Simulation summary

1. VNi7 in P-6m2: MACE-MPA-0 (machine-learned potential) wavenumber of the lowest-lying optical phonon at the Brillouin zone centre (negative if imaginary) 108.0 1/cm
2. Cd5Cu in Pmmm: SCAN+rVV10 electronic DOS in a window of about ±0.2 eV centered on the Fermi energy 0.274 states/eV per atom
3. UPt2In in I4/mmm, no. 139, +3% equibiaxial strain in (001), other strain components zero: LDA (VWN) electronic DOS in a window of about ±0.4 eV centered on the Fermi energy 1.911 states/eV per atom, highest spin magnetic moment among all atomic sites 1.511 μ_B
4. YSn3 in P4/mmm, no. 123, in the NpSn3 lattice: hybrid DFT (HSE06) calculated E_gap 0.0 eV
5. MnCoNi6 in Pmm2, no. 25, uniaxial strain ε = +0.75% along [001]: DFT (PBEsol) volume 11 Å3/atom
6. cubic inverse perovskite Ca3SiO: DFT (PBEsol) calculated E_gap 0.0 eV [measured: Ca3SiO (Pnma): band gap 0.87 eV (powder, diffuse reflectance)]
7. LuCu6S8 in Fm-3m, no. 225: DFT (PBEsol) wavenumber of the lowest-lying optical phonon at the Brillouin zone centre (negative if imaginary) 66.16 1/cm
8. rhombohedral Al4C3, shear strain of +1.12% between the [0001] and [11-20] directions: SOGGA (remark: doubtful) electron effective mass 0.34 m0
9. MnCo3Pt2Ni2 in P-4m2, no. 115: DFT (PBEsol) volume 12 Å3/atom
10. TaW2S6 in Cm, +0.8% uniaxial strain along [010]: rev-vdW-DF2 electronic DOS in a window of about ±0.2 eV centered on the Fermi energy 0.321 states/eV per atom, strain energy 0.677 meV atom⁻¹, uniaxial tensile stress (negative in compression) 1.633 GPa
11. CaInAlSe4 in I-4, no. 82, (100)-plane biaxial strain: -1%: GLLB-SC electron effective mass 0.34 m0
12. Cs4KCuO2Se in P4/mmm, no. 123: hybrid DFT (HSE06) electron effective mass 0.47 m0